Calculated properties

EuCo₃Ag₂ [P6/mmm] / PET-OMat-S (machine-learned potential) / wavenumber of the lowest-lying optical phonon at the Brillouin zone centre (negative if imaginary): 19.96 1/cm
Ga₄AsSb₃ [Amm2] / PET-OMAD-S (machine-learned potential) / cell volume per atom: 27.0 Å³/atom
TlGaF₄ [I4̄m2] / revPBE / cell volume per atom: 20.7 Å³/atom
InAlO₃ [R32] / MACE-MPA-0 (machine-learned potential) (remark: without LO-TO splitting) / highest optical phonon frequency at Γ: 655 1/cm
copper thiogallate [P3m1] / MACE-MPA-0 (machine-learned potential) / E_form: -0.51 eV/atom
KAu₂BN₂ [I4/mmm] / PET-OMAD-S (machine-learned potential) (remark: without LO-TO splitting) / highest optical phonon frequency at Γ: 1658 1/cm
NaPd₄Sb₂ [R3̄m] / SevenNet-0 (machine-learned potential) / bulk modulus K: 62 GPa
RuGe₂ [Fm3̄m] / DFT (PBEsol) (remark: without LO-TO splitting) / highest optical phonon frequency at Γ: 167 1/cm
Mn2RhCo [Fm-3m] / SevenNet-0 (machine-learned potential) / longitudinal wave speed cL in a polycrystal: 5.963 km/s / transverse sound velocity vt of the polycrystalline aggregate: 2.759 km/s / Debye temperature from elastic constants: 390.9 K
KScTi₂O₆ [P4/mmm] / HSE03 / calculated bandgap energy: 3.02 eV
HfZr₂SiO₈ [Pmmm], pressurized to 7.5 GPa / DFT (PBE) / calculated smallest valence-to-conduction band gap at the same k-point: 1.630 eV
ilmenite-type zinc metasilicate [R3̄], pressurized to 4.5 GPa / MACE-MPA-0 (machine-learned potential) / cell volume per atom: 9.1 Å³/atom; vs experiment: ZnSiO3 (C2/c) at ambient pressure: volume 11.05 Å³/atom (diffraction)